First-principles data

When Ba3MgTa2O9 (P-3m1) is calculated with PBE0, the ε_inf is 4.04.

When L12 LaPd3 (Pm-3m) is calculated with DFT-r2SCAN, the atomic volume is 19 Å^3/atom. Experiment gives LaPd3 (Pm-3m) a volume of 18.85 Å³/atom (diffraction).

We ran r2SCANh on ulexite (NaCaB5O6(OH)6·5H2O) and found that its isotropic modulus of rigidity is 18.8 GPa, its effective isotropic Young modulus Y is 48.5 GPa, its Poisson's ratio (polycrystalline average) is 0.293, its C11 is 82.1 GPa, its C12 is 18.6 GPa and its C13 is 20.1 GPa.

When Bi4 Ge1 Te7 (P-3m1) (structure relaxed with r2SCAN+rVV10) is calculated with G0W0@HSE06, the theoretical smallest direct gap is 1.02 eV. As measured, it has a band gap of 0.17 eV (layered, alternating Bi2Te3 quintuple and GeBi2Te4 septuple layers, PbBi4Te7 type, single crystal, 23 K, ARPES).